Computed values

When WC-type HfS (P-6m2, hexagonal) is calculated with Boltzmann transport in two models of scattering (r2SCAN's bands fitted to HSE06's, with spin-orbit coupling), the dual-sign Seebeck coefficient at 300 K is -9 μV/K.
We ran HSE06, on the structure from r2SCAN, of the electrons alone, at long wavelengths on perovskite GdScO3 and found that its birefringence is 0.049 and its refraction index is 2.051. When GdScO3 (Pnma) is measured, the refractive index is 2.17 (film, ellipsometry at 400 nm).
When Ag3Sn (Pm-3m, cubic) is calculated with phonons alone in r2SCAN, at 300 K, the electron mean free path λ at 300 K (r2SCAN) is 12.0 nm.
We ran HSE06, on the structure from r2SCAN+U on Magnéli phase Ti7O13 and found that its ion-clamped dielectric constant is 6.46.
We ran strained cells' stresses (r2SCAN+rVV10) on PbI2 (P63/mmc) (temperature: 600, bands: hse06, carriers: holes, doping: 19) and found that its longitudinal elastic constant c_l (input to AMSET) is 23 GPa.
When Ba4Sr7GaSb9 (Iba2, orthorhombic) is calculated with r2SCAN+rVV10, the density is 5.07 g cm⁻³, the decomposition energy ΔE_d (compound minus competing phases) is 40 meV/atom and the crystal binding energy relative to isolated atoms is 3.61 eV/atom.
When InSbSeS2 (P3m1) is calculated with optB86b-vdW, the density is 5.11 g cm⁻³ and the decomposition energy ΔE_d (compound minus competing phases) is 40 meV/atom.
When Al4SiO8 (F-43m, cubic) is calculated with DFT (r2SCAN), the total magnetic moment per atom is 0.0 μB per atom.
We ran DFT (r2SCAN) on Zr4O5N2 (Aea2, orthorhombic) and found that its mean atomic volume is 12 Å³ per atom.
When ordered CuSn0.75Ge0.25 (P-6m2, hexagonal) is calculated with DFT (r2SCAN), the shear modulus is 36 GPa and the E-modulus is 95 GPa.
When Ca2LuInTe4 (Cmmm, orthorhombic) is calculated with DFT (r2SCAN), the density is 5.57 g cm⁻³ and the crystal binding energy relative to isolated atoms is 3.98 eV/atom.
We ran DFT (r2SCAN) on a (010)-oriented surface of m-LaNbO4 and found that its ionization potential is 7.2 eV.